r²SCAN run on Cd3HgZnTe5 (Cm) finished: volume = 33.9 Å³ per atom
PET-OMat-S (machine-learned potential) run on CuAu-ordered InGaSb2 (P-4m2), +2% uniaxial strain along [110] finished: lowest optical phonon at the zone centre (negative if imaginary) = 40.45 cm⁻¹
GGA-PBEsol run on EuMn2P2 (P-3m1) finished: density = 6.582 g/cm³, mean distance to the nearest neighbour = 2.369 Å, lattice constant a = 3.746 Å, lattice constant c = 6.723 Å, mean distance from the Eu site to its 6 nearest neighbours = 2.875 Å
GGA-PBEsol run on Hf2TiO6 (Immm), on the lattice of Hf2ZrO6 finished: lowest optical phonon at the zone centre (negative if imaginary) = -216.8 cm⁻¹
optB88-vdW run on Ba2TiVS6 (P-3m1), +1.5% biaxial strain in the (0001) plane (remark: doubtful) finished: density of states within about 0.2 eV of the Fermi level = 0.292 states/eV per atom
EAM (force field) run on AlW2 (Fmmm) (remark: doubtful: it relaxed to a cell whose proportions differ from the given one's by over 8%) finished: lowest optical phonon at the zone centre (negative if imaginary) = 87.13 cm⁻¹
GGA-PBE run on KBaI3 (P4/mbm) finished: calculated band gap = 3.29 eV
GGA-PBEsol run on WC-type niobium nitride (P-6m2), +2% biaxial strain in the (0001) plane finished: strain normal to the (0001) plane = -0.684 %
r²SCAN run on TiRuV4W2O20 (Pm), -1.2% uniaxial strain along [001] finished: calculated smallest direct gap = 0.221 eV
LDA run on Li6O2ClBr (P4/mmm) finished: volume = 11.1 Å³ per atom
rev-vdW-DF2 run on Ge4S3Se (Imm2) finished: calculated band gap = 0.41 eV
SCAN run on V3Mn3Sn2 (Pm), +2% uniaxial strain along [010] (remark: doubtful) finished: net moment = 0.84 μB per atom
GGA-PBE run on In4Ga3AlN8 (Pm) finished: lattice constant a = 5.875 Å, lattice constant b = 3.376 Å, lattice constant c = 11.05 Å, density = 6.117 g/cm³, mean distance to the nearest neighbour = 2.012 Å, β of the conventional cell = 90.03 °
GGA-PBEsol run on FeRu (P4/nmm), +1.5% biaxial strain in the (001) plane finished: density of states within about 0.2 eV of the Fermi level = 1.073 states/eV per atom, spin polarisation near the Fermi level = 2.33 %, largest spin moment on one atom = 2.264 μB, energy relative to the unstrained cell = 4.756 meV/atom, mean in-plane stress, positive in tension = 4.218 GPa
GGA-PBEsol run on niobium monocarbide (P-6m2) finished: density = 7.675 g/cm³, mean distance to the nearest neighbour = 2.258 Å, lattice constant a = 3.029 Å, lattice constant c = 2.856 Å, mean distance from the Nb site to its 6 nearest neighbours = 2.258 Å [lab value: NbC (Fm-3m): density = 7.6 g/cm³ (given as specific gravity)]
rev-vdW-DF2 run on gallium nitride (Fmm2) (remark: doubtful) finished: lattice constant b = 6.143 Å
GGA-PBEsol run on GeHgTe2 (R-3m) finished: energy of formation = -0.08 eV per atom
r2SCAN+D3(BJ) run on Sb2S3 (C2/m) finished: volume = 25.4 Å³ per atom [lab value: Sb2S3 (Pnma): volume = 24.25 Å³/atom (diffraction)]
PET-OMat-S (machine-learned potential) run on Ge3SSe2 (I4/mmm) finished: energy of formation = -0.19 eV per atom
GGA-PBEsol run on B20 cobalt monosilicide, -3% uniaxial strain along [110] finished: density = 6.951 g/cm³, mean distance to the nearest neighbour = 2.274 Å, shortest distance from Si to its first shell of neighbours = 2.264 Å, longest distance from Si to its first shell of neighbours = 2.733 Å [lab value: unstrained CoSi (cubic, P213): density = 6.6 g/cm³]
GGA-PBEsol run on Mg2AsI (R3m), +1.5% uniaxial strain along [11-20] finished: volume = 31.3 Å³ per atom
GGA-PBE run on CoNi3Si4 (R3) finished: density of states within about 0.2 eV of the Fermi level = 0.305 states/eV per atom
vdW-DF-cx run on GeSi5N8 (Pm), -2.4% biaxial strain in the (001) plane finished: hole mass (harmonic mean over directions) = 1.198 m_e
GW (G0W0@PBEsol) run on Ga3AlP2As2 (P-4m2) finished: calculated band gap = 1.80 eV